Computed values

Compound & Symmetry & System & Method & Remark & Result & experimental value \\
\hline
NiGeO$_3$ & R32, No. 155 & R32 order with 75% unlike pairs & PBEsol+DMFT & - & calculated band gap 3.36 eV & - \\
UCoAl & P$\bar{6}$2m, No. 189 & - & PBEsol+SOC & - & net magnetization 0.29 μB per atom & - \\
B2 NiMn & - & -2% uniaxial strain along [001] & HSE06 & - & mean density of states in a window of roughly ±0.2 eV centred on E$_F$ 0.132 states/eV per atom; near-E$_F$ spin polarization 100 %; largest on-site spin moment 4.067 μ_B; uniaxial stress σ (positive in tension) -3.027 GPa & - \\
SrCd$_2$YTe$_4$ & Imma, No. 74 & Imma order with 62% unlike pairs & MACE-MPA-0 (machine-learned potential) & - & compression modulus 39 GPa & - \\
WPd2Pt & I4/mmm & +4.5% biaxial strain in the (001) plane & EAM (force field) & - & volume 15.9 Å^3/atom & - \\
Zr$_6$GeSb$_2$ & P$\bar{6}$2m, No. 189 & P-62m order with 42% unlike pairs & rSCAN & doubtful: it includes the strain energy of another functional's geometry & E$_{form}$ -0.73 eV/atom & - \\
lead(II) carbonate & Pmmn, No. 59 & at 8 GPa & r2SCAN+rVV10 & - & volume 11.0 Å^3/atom & PbCO3 (Pnma) at ambient pressure: volume = 13.50 Å³/atom (diffraction) \\
Li$_2$CaGeSe$_4$ & I$\bar{4}$2m, No. 121 & on the lattice of Li2PbGeSe4 & AM05 & - & calculated direct gap E$_g$,dir 1.148 eV & - \\
Li$_2$BaSnO$_4$ & I$\bar{4}$2m, No. 121 & - & PBEsol & - & static ε$_r$ 10.7 & - \\
Cu5CoPd3Pt & Pmm2 & - & MACE-MPA-0 (machine-learned potential) & - & volume 13.4 Å^3/atom & - \\
Fe$_6$PtNi$_2$ & P$\bar{3}$m1, No. 164 & - & HSE06 & - & net magnetization 2.33 μB per atom & - \\
VZnGa2 & I-4m2 & - & r²SCAN & - & volume 14.3 Å^3/atom & - \\
MgSn2Se3 & C2/m & Immm order & HSE06 & - & volume 25.2 Å^3/atom & - \\
Ba$_3$ZnO$_4$ & Amm2, No. 38 & - & LDA & - & electron effective mass m* 0.42 m_e & - \\
TlInO$_2$ & Ima2, No. 46 & - & v2-sregTM & - & calculated direct gap E$_g$,dir 2.028 eV & - \\
Hf2NbMn3 & R-3m & - & LDA & - & net magnetization 0.35 μB per atom & - \\
BaSr2MgP2O & I4mm & - & PBEsol & - & E$_{form}$ -1.37 eV/atom & - \\
Li3BiSe4 & Cmmm & - & HSE06 & - & calculated band gap 0.00 eV & - \\
Mn$_3$CoGa$_4$ & P4/mmm, No. 123 & - & rev-vdW-DF2+SOC & - & net magnetization 0.88 μB per atom & - \\
Na$_4$Y$_2$ScInTe$_8$ & C2/m, No. 12 & - & HSE06 & - & calculated direct gap E$_g$,dir 0.292 eV & - \\
CoCu$_2$O$_3$ & Cmmm, No. 65 & - & MACE-MPA-0 (machine-learned potential) & not the ground state; without LO-TO splitting & maximum zone-center phonon frequency (no LO-TO splitting) 613 1/cm & - \\
IrNi4 & I4/mmm & - & HSE06 & - & net magnetization 0.83 μB per atom & - \\
wurtzite GaP & P63mc & - & r²SCAN & - & calculated direct gap E$_g$,dir 1.743 eV & GaP (wurtzite, P63mc): band gap = 2.13 eV (nanostructure, 4 K) \\
ordered Sn$_{0.25}$Ge$_{0.75}$Te & Pmmm, No. 47 & - & PET-OMAD-S (machine-learned potential) & - & compression modulus 47 GPa & Sn0.25Ge0.75Te (alloy, R3m): bulk modulus = 34 GPa (resonant ultrasound spectroscopy at room temperature) \\